Simulation summary

## fluorite-type LaH2 (Fm-3m), +1% biaxial strain in the (001) plane
r2SCAN results
electronic density of states near the Fermi level (within about 0.2 eV): 0.307 states/eV per atom
mean Fermi speed: 5.302 10⁵ m/s
ħω_p (directional average): 3.951 eV
Drude plasma frequency for light polarized in the basal plane: 3.914 eV
ħω_p,c: 4.023 eV
directionally averaged resistivity–mean free path product: 17.40 10⁻¹⁶ Ω m²
measured: LaH2 (Fm-3m): plasma energy = 3.88 eV (film, ellipsometry)

## RuAl6 (R-3)
PBE results
electronic density of states near the Fermi level (within about 0.2 eV): 0.263 states/eV per atom

## Ti (P6/mmm), +0.75% shear strain between [11-20] and [0001]
WC results
electronic density of states near the Fermi level (within about 0.2 eV): 0.971 states/eV per atom
mean Fermi speed: 2.296 10⁵ m/s

## alpha-MoB₂
r²SCAN+SOC results
electronic density of states near the Fermi level (within about 0.2 eV): 0.474 states/eV per atom
mean Fermi speed: 6.668 10⁵ m/s

## rhombohedral AlNbC (No. 160)
r2SCAN results
electronic density of states near the Fermi level (within about 0.2 eV): 0.190 states/eV per atom
mean Fermi speed: 5.927 10⁵ m/s
ħω_p (directional average): 3.771 eV
Drude plasma frequency for light polarized in the basal plane: 4.001 eV
ħω_p,c: 3.264 eV
directionally averaged resistivity–mean free path product: 20.86 10⁻¹⁶ Ω m²

## hexagonal Ir₃Cu (No. 187)
PBE results
electronic density of states near the Fermi level (within about 0.2 eV): 1.137 states/eV per atom
mean Fermi speed: 3.861 10⁵ m/s

## fluorite-type PtSn₂, -1.5% [111] uniaxial strain
PBEsol results
electronic density of states near the Fermi level (within about 0.2 eV): 0.348 states/eV per atom
mean Fermi speed: 8.670 10⁵ m/s
ħω_p (directional average): 5.873 eV
Drude plasma frequency for light polarized in the basal plane: 5.916 eV
ħω_p,c: 5.788 eV
directionally averaged resistivity–mean free path product: 13.82 10⁻¹⁶ Ω m²

## TiP-type ZrAs, under biaxial strain of +2% in the (0001) plane, other dimensions fixed
PBEsol results
electronic density of states near the Fermi level (within about 0.2 eV): 0.332 states/eV per atom
strain energy per atom: 13.13 meV per atom
mean in-plane stress σ_∥ (positive = tensile): 5.033 GPa